DFT results

When In2SnF4 (space group I4/mmm) is calculated with HSE06, the calculated smallest direct gap is 2.736 eV and the median optical transition energy E_med is 4.594 eV.
When BeCdHgSe3 (space group Cm) is calculated with TASK, the calculated smallest direct gap is 1.718 eV.
We ran HSE06@PBE on GeSi13 (space group Cm) (pressurized to 0.5 GPa) and found that its calculated smallest direct gap is 1.298 eV.
When NaNCO (space group Cmcm) (on the lattice of AgNCO) is calculated with r2SCAN+rVV10, the calculated smallest direct gap is 5.322 eV.
We ran MS2 on K2NaLaF6 (space group I4/m) (biaxial ε_∥ = -0.75%, (001) plane) and found that its calculated smallest direct gap is 6.783 eV.
We ran BLYP+D3 on HP1-SiS2 (space group P21/c) (+3.6% shear strain between [010] and [100]) and found that its calculated smallest direct gap is 3.056 eV.
We ran HSEsol on Ga3B3As4P2 (space group P3m1) and found that its calculated smallest direct gap is 0.842 eV.
When TaNbO5 (space group Pm) is calculated with AM05, the calculated smallest direct gap is 2.441 eV.
When C12H14N2O2Te4 (space group P2_1/c) is calculated with HSE06+D3, the calculated smallest direct gap is 1.272 eV.
When Sr3MoO6 (space group C2/m) is calculated with HSEsol, the calculated smallest direct gap is 3.718 eV.
We ran HSE06 on In3VO7 (space group R3m) (+2% biaxial strain in the (0001) plane, other dimensions held) and found that its calculated smallest direct gap is 4.128 eV, its energy relative to the unstrained structure is 6.967 meV atom⁻¹ and its mean in-plane stress σ_∥ (positive = tensile) is 4.107 GPa.
We ran LDA on Ba2NbIrO6 (space group Fm-3m) and found that its calculated smallest direct gap is 1.364 eV.
When Sr3Ga2O6 (space group I4/mmm) is calculated with HSE06, the calculated smallest direct gap is 3.523 eV.
When C4H10Cl2N10Zn (space group C2/c) (pressurized to 16 GPa) is calculated with HISS, the calculated smallest direct gap is 6.177 eV.
When C20Cl14N4 (space group P-1) (pressurized to 3 GPa) is calculated with r2SCAN+D3(BJ), the calculated smallest direct gap is 1.323 eV.
We ran r2SCAN on LuScB2O6 (space group R-3) and found that its calculated smallest direct gap is 5.031 eV.
We ran HSE06+D3 on VAsO5 (vanadyl arsenate) (space group P4/nmm) and found that its calculated smallest direct gap is 3.761 eV and its median optical transition energy E_med is 8.769 eV.
We ran HSEsol on CIF3 (trifluoroiodomethane) (space group Cmc2_1) (biaxial ε_∥ = +0.75%, (010) plane) and found that its calculated smallest direct gap is 4.714 eV.
When Cd2SnS2Te (space group P-3m1) (in the unit cell of Pb2SnS2Te) is calculated with HSE06, the calculated smallest direct gap is 0.698 eV.
We ran HSE06 on Mg2AsBiO6 (space group R3) (in the unit cell of Mg2ScBiO6) and found that its calculated smallest direct gap is 3.923 eV and its hole effective mass (harmonic mean over directions) is 2.191 m_e.
When BaIn2O4 (space group P21/m) is calculated with MS-B86bl, the calculated smallest direct gap is 2.668 eV. As measured, BaIn2O4 (monoclinic, P21/c) has a band gap of 2.8 eV (powder, diffuse reflectance).
We ran evGW0@r2SCAN on MgZn3S4 (space group R3m) and found that its calculated smallest direct gap is 3.896 eV. Experiment gives Zn0.75Mg0.25S (alloy, P63mc) a band gap of 3.95 eV (film, 300 K, optical transmission).
When Be4Zn2Se5Te (space group P3m1) (+1% biaxial strain in the (0001) plane, other dimensions held) is calculated with LDA, the calculated smallest direct gap is 1.682 eV.
When SnHgS2 (space group P3m1) (pressurized to 2 GPa) is calculated with HSE06@PBE, the calculated smallest direct gap is 1.552 eV.